* Pb3C2Ge(11-20) (P3m1), t_film = 4.0 Å: DFT-PBEsol (remark: doubtful: it includes the strain energy of another functional's geometry) surface energy 0.62 J/m²
* MoWO6 (P4mm), neutral W vacancy, 32-atom cell: DFT (LDA) total magnetization of the cell 3.993 Bohr magnetons, maximum local spin moment 1.131 Bohr magnetons
* zinc blende GaP(110) (F-43m), t_film = 7.7 Å: PBE+D3(BJ) electron affinity (EA) 4.05 eV [expt.: electron affinity 3.74 eV ((110) face, photoemission ionisation energy less the band gap)]
* InSc2N3(001) (Immm), t_film = 4.8 Å: DFT (LDA) electron work function 4.02 eV
* rutile (TiO2), (110) slab, t_film = 12.9 Å: DFT-PBEsol electron affinity (EA) 5.30 eV [expt.: TiO2 (rutile, P42/mnm): electron affinity 3.9 eV (approximate)]
* W2Nb2SSe7 (P3m1), neutral vacant Nb site (VNb) (site 1 of 2), 48-atom supercell: DFT-PBE electronic DOS in a window of about ±0.4 eV centered on the Fermi energy 0.321 states/eV per atom
* Al3Ga2As3Sb2 (P1), neutral interstitial As (As_i), 30-atom supercell: DFT-PBE calculated E_gap (HOMO-LUMO) 0.000 eV
* 3C-SiC (F-43m): DFT (LDA) v_L (polycrystal) 12.26 km s⁻¹, S-wave velocity of the polycrystalline material 7.793 km s⁻¹, Debye characteristic temperature from elastic data 1181 K [expt.: longitudinal speed of sound 11.2 km/s (cubic), Debye temperature 1200 K (3C); SiC (phase not stated): transverse speed of sound 7.27 km/s (approximate)]
* Si4Ge3Sn (P3m1): DFT (LDA) electronic DOS in a window of about ±0.4 eV centered on the Fermi energy 0.086 states/eV per atom
* NbHfN2 (P-6m2): DFT (r2SCAN) electronic DOS in a window of about ±0.4 eV centered on the Fermi energy 0.346 states/eV per atom
* Ti4PdPtNi2Si4 (Pm): MACE-MPA-0 (machine-learned potential) S-wave velocity of the polycrystalline material 3.443 km s⁻¹, Debye characteristic temperature from elastic data 472.8 K
* YScGa2N4 (P2/m): SevenNet-l3i5 (machine-learned potential) V/N 11.5 Å³ per atom
* AlZrHf2 (Pmm2), Al-site Ti (TiAl), 25% Ti substitution: WC electronic DOS in a window of about ±0.4 eV centered on the Fermi energy 0.968 states/eV per atom
* ilmenite-type SnMnO3: AM05 maximum local spin moment 4.434 Bohr magnetons
* CoPdO2 delafossite: CHGNet 0.3.0 (machine-learned potential) V/N 10.8 Å³ per atom
* GaIn3P2As2(010) (Cm), t_film = 6.2 Å: DFT-PBEsol surface energy 0.67 J/m²